At the r²SCAN level, 4H-zinc sulfide (+1% uniaxial strain along [11-20]) shows a lattice constant a of 3.806 Å, a lattice constant c of 12.45 Å, a density of 4.116 g/cm³, a mean distance to the nearest neighbour of 2.334 Å, a shortest distance from Zn to its first shell of neighbours of 2.334 Å and a longest distance from Zn to its first shell of neighbours of 2.340 Å. When unstrained ZnS (4H, P63mc) is measured, a = 3.81, c = 12.45 Å. When unstrained ZnS (α (hexagonal), P63mc) is measured, the density is 4.09 g/cm³ (theoretical density). At the HSE06 level, BaCu2Se2 [I4/mmm, No. 139] shows a lattice constant a of 4.060 Å, a lattice constant c of 13.21 Å, a density of 6.442 g/cm³ and a mean distance to the nearest neighbour of 2.697 Å. Experimentally, it has a = 4.04 Å. At the B1WC level, Be4SO7 [F-43m, No. 216] shows a calculated smallest direct gap of 2.377 eV. According to r²SCAN, Hf3TiCN3 [Immm] has a formation energy of -1.73 eV/atom. According to r²SCAN, Rb2NaInCl4 [P2/m, No. 10] (on the lattice of Rb2NaInBr4) has a lowest optical phonon at the zone centre (negative if imaginary) of -50.39 cm⁻¹, a mean electronic relative permittivity of 2.590 and a long-wavelength refractive index (mean over directions) of 1.609. At the HSE06 level, alpha-cristobalite silica (+3% uniaxial strain along [001], other dimensions held) shows a mean distance to the nearest neighbour of 1.608 Å, a shortest distance from O to its first shell of neighbours of 1.608 Å and a longest distance from O to its first shell of neighbours of 1.609 Å. According to GAM, Ti2C [P-3m1] has a density of states within about 0.4 eV of the Fermi level of 0.820 states/eV per atom. According to PBEsol, Y2AgC [R-3m, No. 166] has a formation energy of -0.27 eV/atom. At the PBEsol level, NaRhTe2 [P-3m1] shows a volume of 24.7 Å³/atom. At the HSE06 level, Sc2SbAsO6 [R3m, No. 160] (+0.8% biaxial strain in the (10-10) plane) shows a lowest optical phonon at the zone centre (negative if imaginary) of 73.92 cm⁻¹. According to PBEsol+SOC, antiperovskite Ni3InN has a calculated band gap of 0.00 eV. According to PBEsol, CsNa2BiBr6 [R3, No. 146] (+2.4% biaxial strain in the (0001) plane, other dimensions held) has a static dielectric constant of 9.0.